compound & symmetry & case & method & result & lab value \\
\hline
GeSc$_2$Se$_2$Te$_2$ & R$\bar{3}$m & - & SevenNet-l3i5 (machine-learned potential) & bulk modulus K 13 GPa & - \\
orthorhombic Bi$_2$Se$_3$ & Pnma & +2.25% shear strain between [010] and [001] & DFT (r2SCAN) & orientationally averaged effective hole mass (harmonic average) 0.564 m_e; strain energy 1.008 meV/atom; tangential stress 0.482 GPa & unstrained Bi2Se3 (R-3m): hole mass = 0.12 m_e \\
TaCrMg$_2$N$_4$ & P2/m & +1.5% uniaxial strain along [100] & hybrid DFT (HSE06) & unit cell dimension a 5.276 Å; b 3.040 Å; c-axis lattice parameter 5.306 Å; calculated density 6.973 g/cc; mean nearest-neighbor separation 2.124 Å; shortest Mg nearest-neighbour distance 2.197 Å & - \\
SnCdK$_2$Cl$_6$ & R3 & on the lattice of K2CdSnBr6 & hybrid DFT (HSE06) & theoretical smallest direct gap 3.561 eV; orientationally averaged effective hole mass (harmonic average) 2.583 m_e & - \\
InMnF$_6$ & R$\bar{3}$m & - & DFT (PBEsol) & lowest optical phonon frequency at Γ (imaginary shown as negative) -80.64 cm^-1 & - \\
Hf2Ge & I4/mcm & - & HISS+SOC & theoretical electronic band gap 0.00 eV & band gap = 0 eV (metallic, no gap) \\
LuB2C2 & P4/mbm & +3% shear strain between [110] and [001] & DFT (r2SCAN) & mean nearest-neighbor separation 1.729 Å; shortest Lu nearest-neighbour distance 2.595 Å; longest Lu–neighbour distance in the first coordination sphere 2.726 Å & - \\
B2 HfNi & - & - & DFT (r2SCAN) & average volume per atom 15.8 Å3/atom & - \\
Pd$_5$Eu & P6/mmm & +1% biaxial strain in the (0001) plane & DFT (PBEsol) & net spin moment 1.09 μB/atom & - \\
Hf4NbMoSe6Te6 & P1 & - & rVV10 & calculated density 7.180 g/cc; mean nearest-neighbor separation 2.682 Å; unit cell dimension a 7.552 Å; b 7.584 Å; c-axis lattice parameter 10.03 Å; mean distance d$_{avg}$ of the 6 nearest atoms from the Mo site 2.758 Å & - \\
Cu$_3$Ta & P$\bar{6}$m2 & - & DFT (r2SCAN) & DOS within ~0.2 eV of E$_F$ 0.506 states/eV per atom; average band velocity magnitude at E$_F$ 5.481 10⁵ m/s; Voigt–Reuss–Hill shear modulus 37.70 GPa; Hill-averaged Young's modulus 104.6 GPa; elastic constant C$_{11}$ 194.6 GPa; elastic constant C$_{12}$ 154.8 GPa & - \\
FeCu3 & I4/mmm & - & DFT (r2SCAN) & E$_{form}$ 0.14 eV atom⁻¹ & - \\
FeRuTiHf & P4mm & - & DFT (PBEsol) & E$_{form}$ -0.56 eV atom⁻¹ & - \\
ReMo₃S₇Se & P3m1 & - & r²SCAN+D3(BJ) & E$_{form}$ -0.86 eV atom⁻¹ & - \\
AgPdHf & I4mm & - & vdW-DF2 & average volume per atom 19.4 Å3/atom & - \\
BaHg4Sb2 & C2/m & - & DFT (r2SCAN) & DOS within ~0.2 eV of E$_F$ 0.369 states/eV per atom & - \\